Simulation summary

LaTi₂Ga₂ (space group I4/mmm), at the lattice parameters of LaSc₂Ga₂
functional: PBEsol+SOC
net spin moment: 0.39 μB per atom

Mo2PdTe3Se3 (space group R3)
functional: r²SCAN+rVV10+SOC
net spin moment: 0.03 μB per atom

Cd2MnS3 (space group P63mc)
functional: DFT-PBEsol
remark: not the ground state
net spin moment: 0.83 μB per atom

Gd₂Si₂O₇ (gadolinium pyrosilicate) (space group C2/m)
functional: DD-r²SCANH
net spin moment: 1.27 μB per atom

FeNi₂Te₃ (space group R3̄c)
functional: DFT (LDA)
net spin moment: 0.31 μB per atom

K₂HfRuO₆ (space group Fm3̄m)
functional: DFT-PBEsol
net spin moment: 0.02 μB per atom

Fe2P (space group I4/mcm)
functional: r²SCAN+rVV10
net spin moment: 1.07 μB per atom
measured: Fe2P (hexagonal, P-62m): saturation moment per atom 0.98 μB

CoSnCl₄F₂ (space group P1̄)
functional: DFT (r2SCAN)
net spin moment: 0.38 μB per atom

Ag2TiCrS4 (space group P2/m)
functional: DFT (r2SCAN)
remark: doubtful
net spin moment: 0.25 μB per atom

Mn₄Zn₃GaGe₄ (space group Amm2)
functional: AM05
net spin moment: 0.70 μB per atom

TiAu₂ (space group I4/mmm)
functional: r²SCAN+rVV10
net spin moment: 0.17 μB per atom

Sc₃Co₂Ga (space group P4/mmm), under uniaxial strain of -3.6% in the [001] direction
functional: DFT-PBEsol
net spin moment: 0.12 μB per atom

LaNiO2 (space group P4/mmm), -3% biaxial strain in the (100) plane, other dimensions held
functional: LDA (VWN)
net spin moment: 0.00 μB per atom

Ba₂LaRuO₆ (space group R3̄), under uniaxial strain of -2% in the [112̄0] direction
functional: optB88-vdW
remark: not the ground state
net spin moment: 0.30 μB per atom

Gd₂CN₂O₂ (space group P3̄m1)
functional: MS0
net spin moment: 2.00 μB per atom

Gd₆TeO₁₂ (space group R3̄)
functional: PBEsol+U
net spin moment: 2.21 μB per atom

VSe (space group P63/mmc), -2.4% biaxial strain in the (0001) plane
functional: DFT-PBEsol
remark: not the ground state
net spin moment: 0.92 μB per atom

EuPd₂Pt₂Ag (space group Imm2)
functional: WC
net spin moment: 1.11 μB per atom

NiAs-type chromium monotelluride (space group P6₃/mmc)
functional: DFT-PBEsol
net spin moment: 1.69 μB per atom
measured: saturation moment per atom 1.2 μB (hexagonal pyrrhotite structure, 0 K)

Pd₂Ni (space group I4/mmm), under uniaxial strain of +3% in the [001] direction
functional: BLYP
net spin moment: 0.45 μB per atom

Y₂MoWO₈ (space group C2)
functional: DFT (r2SCAN)
net spin moment: 0.17 μB per atom

Mn₄Fe₂SiGe₅ (space group Immm)
functional: DFT (r2SCAN)
net spin moment: 1.02 μB per atom

HfCrSi₂C₄ (space group P3m1)
functional: r²SCAN+SOC
net spin moment: 0.25 μB per atom

PbNi₂Sn₂O₇ (space group I4/mmm)
functional: DFT (r2SCAN)
remark: not the ground state
net spin moment: 0.33 μB per atom

MoI3 (space group C2/m)
functional: BEEF-vdW
net spin moment: 0.00 μB per atom

LaCoNiAs₂ (space group I4̄m2), under uniaxial strain of -3% in the [001] direction
functional: rMS-RPBEl
remark: doubtful: it relaxed to a cell whose proportions differ from the given one's by over 8%
net spin moment: 0.34 μB per atom

MoWFe₈ (space group Cmmm)
functional: DFT (r2SCAN)
net spin moment: 1.84 μB per atom

Fe₂Ni₄MgHgN₂ (space group I4/mmm)
functional: DFT (LDA)
net spin moment: 0.40 μB per atom

L12 TiCo₃
functional: MS-B86bl
remark: doubtful
net spin moment: 0.70 μB per atom

TiFeNiAl (space group F-43m), +4.5% biaxial strain in the (001) plane
functional: DFT-PBEsol
net spin moment: 0.00 μB per atom

1T-vanadium disulfide (space group P3̄m1), [112̄0], [0001] shear strain component = +1.12%
functional: optB86b-vdW
net spin moment: 0.19 μB per atom

Heusler FeCo₂Ge (space group Fm3̄m), uniaxial [110] strain of +2.4%, laterally clamped
functional: DFT (LDA)
net spin moment: 1.24 μB per atom
measured: unstrained FeCo2Ge (full-Heusler, Fm-3m): saturation moment per atom 1.425 μB